Calculated properties

formula  space group  case  method  computed E_gap [eV]  experimental value
Cd2AsCl  P3m1  -1% biaxial strain in the (0001) plane  optB86b-vdW  0.00  -
In2AlSb2As  #156  +2.4% equibiaxial strain in (0001)  PBE0  0.00  -
Ruddlesden-Popper Sr2MoO4  -  external pressure of 4 GPa  LAK  0.00  Sr2MoO4 (I4/mmm) at ambient pressure: band gap 0 eV (a metal, no gap)
La3TiAl2O9  #123  +2% strain applied along the [110] axis  vdW-DF  0.00  -
CaSnF4  P4/nmm  on the lattice of CaGeF4  PBE+D3(BJ)  2.91  -
gamma-Nb4N3  -  +3% equibiaxial strain in (001)  LDA (VWN)  0.00  unstrained NbN0.75 (alloy): band gap 0 eV (metallic, no gap)
Sn5S4Se  I4/mmm  on the lattice of Pb5S4Se  DFT-LDA  0.00  SnS0.8Se0.2 (alloy, orthorhombic, Pnma): smallest direct gap 1.2 eV (film, UV-Vis transmission)
PdNb2S6  -  isolated sheet  r2SCAN meta-GGA  0.00  -
indium phosphide  -  +2% (001) biaxial strain, out-of-plane dimension fixed  HSE06@PBE  0.76  unstrained InP (zincblende, F-43m): band gap 1.34 eV (298 K, direct)
CdHgTe2  #26  +2.4% strain applied along the [100] axis  TASK  0.77  -
CsKH6PbO6  R3  -  HSE06@PBE  3.77  -
copper aluminum oxide  #194  lattice parameters set to CuGaO2 values  DFT-LDA  1.66  -